Calculated properties

With PBEsol, we obtain for Mn1 S2 Zn1 (Cm) a total magnetic moment per atom of 0.0 μB per atom. Calculations on In2 O9 V4 (C2/m) with PBE+U yield a total magnetic moment per atom of 0.3 μB per atom. Calculations on Fe1 O8 Rb1 Si3 (C2) with r²SCAN yield a total magnetic moment per atom of 0.0 μB per atom. With PBE, we obtain for S2 Se6 V1 Zr3 (Pm) a total magnetic moment per atom of 0.1 μB per atom. With PBEsol, we obtain for K1 La1 O6 Ru2 (I-42m) (biaxially strained by -0.75% in the (001) plane) a total magnetic moment per atom of 0.3 μB per atom. Calculations on Cr1 N3 Ti1 Zr1 (Imm2) (biaxially strained by -0.5% in the (001) plane) with PBE yield a total magnetic moment per atom of 0.4 μB per atom. With LDA, we obtain for L10 MnNi (P4/mmm) a total magnetic moment per atom of 0.0 μB per atom. Calculations on Fe2 Ni1 Pt1 (P2/m) (biaxially strained by +0.75% in the (001) plane) with RPBE yield a total magnetic moment per atom of 1.7 μB per atom. With PBE+U, we obtain for Mn3 O12 Sr4 Zr1 (Cmmm) a total magnetic moment per atom of 0.2 μB per atom. With r²SCAN, we obtain for Fe1 Mn1 Pd1 Pt1 (Pmmm) (under 10 GPa pressure) a total magnetic moment per atom of 0.0 μB per atom. Calculations on BaAgFeAs2 (F222) with RPBE yield a total magnetic moment per atom of 0.0 μB per atom. With rev-vdW-DF2, we obtain for B1 Fe1 (I41/amd) (in the MoB lattice) a total magnetic moment per atom of 1.1 μB per atom. Experiment gives unstrained B1 Fe1 (Pnma) a saturation moment per atom of 0.56 μB (extrapolated to 0 K). Calculations on O4 Ti1 V1 (Pmmm) (-1.5% equibiaxial strain in (001), other strain components zero) with PBE yield a total magnetic moment per atom of 0.2 μB per atom. Calculations on Ru5Co (P-3m1) (+3% biaxial strain in the (0001) plane) with PBE yield a total magnetic moment per atom of 0.2 μB per atom. Calculations on Co9 Cu5 (P3m1) with PBE yield a total magnetic moment per atom of 1.0 μB per atom. With PBEsol, we obtain for Ni4TiGeO8 (F-43m) (+2.25% biaxial strain in the (111) plane) a total magnetic moment per atom of 0.6 μB per atom. With r2SCANh, we obtain for Fe1 H1 O2 (P-1) (under 6 GPa pressure) a total magnetic moment per atom of 0.0 μB per atom. Calculations on Fe2CoNi (P2/m) (+1% uniaxial strain along [010]) with LDA yield a total magnetic moment per atom of 1.9 μB per atom. With PBEsol, we obtain for cubic perovskite SrCoO3 (Pm-3m) (+1% biaxial strain in the (111) plane) a total magnetic moment per atom of 0.5 μB per atom. Experimentally, unstrained SrCoO3 (cubic perovskite, Pm-3m) has a saturation moment per atom of 0.5 μB. With PBEsol, we obtain for Al1 Mn2 O6 Ta1 (Fm-3m) (remark: not the ground state) a total magnetic moment per atom of 1.0 μB per atom. Calculations on Au1 Co2 Mn1 (Pmm2) with LDA yield a total magnetic moment per atom of 1.7 μB per atom. With PBEsol, we obtain for half-Heusler DyNiSb a total magnetic moment per atom of 1.6 μB per atom. With r²SCAN, we obtain for Mn1 O2 S1 Sr1 (P4/mmm) a total magnetic moment per atom of 0.0 μB per atom. With LDA, we obtain for Fe1 Na3 O4 (Pmn21) a total magnetic moment per atom of 0.4 μB per atom. With PBE, we obtain for Cu1 Ni1 (Pmmn) (biaxially strained by +0.75% in the (001) plane) a total magnetic moment per atom of 0.1 μB per atom. With PBEsol, we obtain for Nb2 Se8 Ti1 V1 (C2/m) (biaxially strained by +1.5% in the (001) plane) a total magnetic moment per atom of 0.2 μB per atom. Calculations on Ba2 O6 Ru1 Ta1 (P4/mmm) with HSE06 yield a total magnetic moment per atom of 0.1 μB per atom. Calculations on Cr1 Nb1 O4 (Cmmm) (AFM, alternating (010) planes) with HSE06 yield a total magnetic moment per atom of 0.0 μB per atom. With PBE, we obtain for Ni3 Pt1 (Fm-3m) (remark: doubtful) a total magnetic moment per atom of 0.5 μB per atom. In the lab, Ni0.75Pt0.25 (alloy) shows a saturation moment per atom of 0.44 μB. Calculations on Cd2 Mn1 S3 (Imm2) (+2.25% uniaxial strain parallel to [010]) with PBEsol yield a total magnetic moment per atom of 0.8 μB per atom. Calculations on WFeCu2Sb2 (P4mm) with TPSS yield a total magnetic moment per atom of 0.0 μB per atom. With HSE06, we obtain for Cd1 Mn1 Se2 (Cm) a total magnetic moment per atom of 0.0 μB per atom.